First-principles data

crystal	space group	case	expt.	theory	remark	result
monoclinic LiYBr4	P2/m	uniaxial [010] strain of +1%	-	rev-vdW-DF2	-	volume 29 Å³/atom
cubic NiZnSi6N6	Fm-3m	-	-	PET-OMat-S (machine-learned potential)	-	shear modulus (Hill average) 5.46 GPa; Young's modulus (Hill average) 15.63 GPa; elastic constant C11 59.77 GPa; elastic constant C12 27.28 GPa; elastic constant C44 2.07 GPa; Poisson's ratio (Hill average) 0.432
CuIn3	Pm-3m	-	-	PET-OMat-S (machine-learned potential)	-	volume 22 Å³/atom
rhombohedral MoSi4C5	R3m	-0.5% equibiaxial strain in (0001)	-	MACE-MPA-0 (machine-learned potential)	-	energy relative to the unstrained cell 0.750 meV/atom; mean in-plane stress, positive in tension -2.208 GPa
CuAu-I-type PtMn	-	+1% equibiaxial strain in (100)	unstrained PtMn (P4/mmm): band gap = 0 eV (metallic, no gap)	MS-PBEl	-	computed band gap 0.0 eV
monoclinic HfZrAg8	C2/m	-	-	r²SCAN	-	density of states within about 0.2 eV of the Fermi level 0.421 states/eV per atom; shear modulus (Hill average) 30.64 GPa; Young's modulus (Hill average) 84.11 GPa; Poisson's ratio (Hill average) 0.373; longitudinal speed of sound in a polycrystal 3.805 km/s; transverse speed of sound in a polycrystal 1.714 km/s
tetragonal Ti4IrAl5	P4/mmm	-	-	DFT-LDA	doubtful: it includes the strain energy of another functional's geometry	formation energy -0.5 eV/atom
NaSr3Pd	I4mm	-	-	HSE	-	computed band gap 0.0 eV
orthorhombic Ru3Pd3Al5Sn	Cmm2	-	-	PET-OMAD-S (machine-learned potential)	-	shear modulus (Hill average) 81.46 GPa; Young's modulus (Hill average) 211.8 GPa; Poisson's ratio (Hill average) 0.300; longitudinal speed of sound in a polycrystal 5.755 km/s; transverse speed of sound in a polycrystal 3.076 km/s; elastic Debye temperature 423.6 K
trigonal Sn3S2Te4	P3m1	uniaxial [11-20] strain of +1.5%	-	r2SCAN+D3(BJ)	-	computed band gap 0.0 eV
bcc Pb	-	-	Pb (Fm-3m): volume = 30.33 Å³/atom (diffraction)	r²SCAN	-	volume 31 Å³/atom
CO2	P42/mnm	-	CO2 (Pa-3): volume = 14.82 Å³/atom (150 K, diffraction)	r2SCAN+D3(BJ)	doubtful: two programs disagree under rVV10	volume 14 Å³/atom
rhombohedral MgIrZn2O6	R3	pressurized to 15 GPa	-	r²SCAN	-	lattice constant a 5.072 Å; lattice constant c 13.11 Å; density 7.563 g/cm³; mean distance to the nearest neighbour 1.923 Å; change in volume -7.121 %
monoclinic Pt5PdS12	C2/m	uniaxial [100] strain of +1.6%	-	HSE06+D3(BJ)	-	mean electron effective mass 0.34 m_e
AlNi2Cu5	C2/m	-	-	PET-OMat-S (machine-learned potential)	-	formation energy -0.1 eV/atom
monoclinic NiCuAl4	C2/m	-	-	DFT-LDA	-	formation energy -0.2 eV/atom
cubic Hf5SnN8	F-43m	-	-	GLLB-SC	-	hole mass (harmonic mean over directions) 0.692 m_e
rhombohedral SrGeF	R-3m	+2.25% shear, axes [1-100] and [11-20]	-	GGA-PBEsol	-	mean electron effective mass 0.08 m_e
tetragonal TiFeN	P4/nmm	moments alternating up-down-up-down	-	GGA-PBEsol	-	density of states within about 0.4 eV of the Fermi level 0.995 states/eV per atom; largest spin moment on one atom 1.202 μB; energy relative to the parallel start 232.5 meV per Fe atom
rhombohedral MnTe2	R-3m	-0.8% equibiaxial strain in (0001)	unstrained MnTe2 (Pa-3): density = 6.15 g/cm³ (from lattice constant)	rev-vdW-DF2	-	lattice constant a 3.736 Å; lattice constant c 37.39 Å; density 6.837 g/cm³; mean distance to the nearest neighbour 2.657 Å; shortest distance from Mn to its first shell of neighbours 2.653 Å; longest distance from Mn to its first shell of neighbours 2.665 Å
hexagonal LaCuS2	P63/mmc	-	-	GGA-PBEsol	-	computed smallest direct gap 2.264 eV
orthorhombic B3N2P	Fmm2	pressurized to 2 GPa	-	r2SCAN+D3(BJ)	-	onset of strong absorption (10 per μm) 2.499 eV; reflectance at 589 nm 26.64 %; refractive index at 589 nm 3.134; extinction coefficient at 589 nm 0.012; refractive index at 193 nm 1.685; extinction coefficient at 193 nm 0.939
ferberite (FeWO4)	P2/c	+2.25% biaxial strain in the (001) plane	-	r2SCAN+SOC	-	net magnetic moment 0.7 μB/atom
tetragonal HfMn2Al5	I4/mmm	-	-	r²SCAN	doubtful: it includes the strain energy of another functional's geometry	formation energy -0.4 eV/atom
monoclinic MgCdAgInS4	Cm	+5.4% shear, axes [001] and [010]	-	TPSS	-	median energy of the optical transitions 5.458 eV; energy relative to the unstrained cell 3.456 meV/atom; shear stress 0.819 GPa
orthorhombic WTa	Cmme	-	-	GGA-PBEsol	-	volume 17 Å³/atom
SmAsO4	I41/a	+1.6% biaxial strain in the (001) plane, other dimensions held	-	PET-OMat-S (machine-learned potential)	-	energy relative to the unstrained cell 6.756 meV/atom; mean in-plane stress, positive in tension 5.122 GPa
monoclinic Ti10TaNb	C2/m	+2.4% equibiaxial strain in (001)	-	HSE	-	computed band gap 0.0 eV
tetragonal CuAlS2	P42/m	-	-	SCAN	doubtful: it includes the strain energy of another functional's geometry	formation energy -0.8 eV/atom
Pd2BiTe	P-6m2	-2.4% uniaxial strain along [1-100]	-	r²SCAN	-	density of states within about 0.2 eV of the Fermi level 0.473 states/eV per atom; mean Fermi velocity 6.207 10⁵ m/s; energy relative to the unstrained cell 2.436 meV/atom; uniaxial stress, positive in tension -1.439 GPa
tetragonal V5ReFe4	P4/mmm	-	-	rVV10	-	volume 13 Å³/atom
tetragonal CaIn2O4	I4/mmm	-	-	r²SCAN	-	lattice constant a 3.175 Å; lattice constant c 18.17 Å; density 6.049 g/cm³; mean distance to the nearest neighbour 2.132 Å